DFT results

compound; space group; case; theory; remark; result; expt.
CoYLa; Immm; under uniaxial strain of +0.8% in the [100] direction; GGA-PBEsol; -; "density of states within about 0.2 eV of the Fermi level 0.951 states/eV per atom; energy relative to the unstrained cell 0.390 meV/atom; uniaxial stress, positive in tension 0.617 GPa"; -
AlB2N3; Cm; at a pressure of 4 GPa; r2SCAN+rVV10; -; "longest distance from B to its first shell of neighbours 1.478 Å; change in volume -2.049 %"; -
Fe5Pt; Cmmm; -; PBEsol+SOC; -; magnetic moment 2.3 μB/atom; -
Mg2SrH6; P4/mmm; at a pressure of 4 GPa; GGA-PBEsol; -; static dielectric constant 10; -
Sn3Mn4Ca4Ge; I4mm; -; MACE-MPA-0 (machine-learned potential); not the ground state; "elastic constant C44 23.19 GPa; Poisson's ratio (Hill average) 0.263; longitudinal speed of sound in a polycrystal 3.928 km/s; transverse speed of sound in a polycrystal 2.227 km/s; elastic Debye temperature 254.1 K"; -
NbTaCSe2; C2/m; -; rVV10; without LO-TO splitting; highest zone-center phonon 582 cm-1; -
HgCd2MgS4; P3m1; -; GGA-PBEsol; -; elastic Debye temperature 214.4 K; -
Al2S3; C2/m; -; PET-MAD-S 1.6+D3(BJ) (machine-learned potential); -; volume 19 Å³/atom; -
BiZnAsSe; R3m; -; r²SCAN; -; "density 5.992 g/cm³; mean distance to the nearest neighbour 2.549 Å; lattice constant a 4.033 Å; lattice constant c 25.27 Å; mean distance from the Bi site to its 4 nearest neighbours 2.996 Å"; -
NbS2; R-3m; -; HSE06+D3(BJ); -; lowest optical phonon at the zone centre (negative if imaginary) 238.3 cm⁻¹; -
AuAg2K3F6; C2/m; -; r²SCAN; -; volume 21 Å³/atom; -
AlFe3; Fm-3m; ε_biax = +1% in the (001) plane; HSE; "doubtful: the run may have ended in a false, metastable or unconverged electronic or spin state; without LO-TO splitting"; highest zone-center phonon 344 cm-1; -
hcp Cd; P63/mmc; under uniaxial strain of -1.5% in the [11-20] direction; rSCAN; -; volume 22 Å³/atom; unstrained Cd (P63/mmc): volume = 21.59 Å³/atom (diffraction)
Hg3Zn3S4Te2; Cm; -; Stillinger-Weber (force field); -; "shear modulus (Hill average) 26.89 GPa; Young's modulus (Hill average) 71.80 GPa; highest zone-centre vibration of the computed cell 417.6 cm⁻¹; Poisson's ratio (Hill average) 0.335; longitudinal speed of sound in a polycrystal 4.088 km/s; transverse speed of sound in a polycrystal 2.035 km/s"; -
Au3Si; P63/mmc; -; r2SCAN+SOC; -; density of states within about 0.2 eV of the Fermi level 0.268 states/eV per atom; -
In3AlSc4O12; P-1; -; GGA-PBEsol; -; "mean electronic relative permittivity 4.848; long-wavelength refractive index (mean over directions) 2.202"; -